[r2SCAN+rVV10] Cs3Pt2 (R-3c): volume = 31.2 Å³/atom
[PBEsol+U+V] RbFeAl2F9 (Cmmm), element: Fe: mean U by linear response = 7.21 eV, mean V to the ligands by linear response = 1.32 eV, d share of the valence-band top by PBEsol+U+V = 92 %
[r2SCAN+U] tetragonal manganese tetrafluoride (No. 113): volume = 11.8 Å³/atom
[r2SCAN0] cubic sodium hexafluoroaluminate (No. 225): formation energy = -3.42 eV/atom; vs expt.: Na3AlF6 (P21/c): formation enthalpy -3312 kJ/mol (298 K, Kubaschewski's thermochemical tables)
[DD-RSH-CAM with spin-orbit coupling] tetragonal barium copper sulfur fluoride (No. 129): calculated band gap = 3.82 eV; vs expt.: band gap 3.2 eV (optical measurement)
[PBE] hexagonal Li6B5C7 (No. 189): bulk modulus = 160 GPa
[r2SCAN+rVV10] Ca3LaSb3 (R3c): formation energy = -1.32 eV/atom
[r2SCAN] monoclinic Cr4NiAs5 (No. 5): volume = 16.2 Å³/atom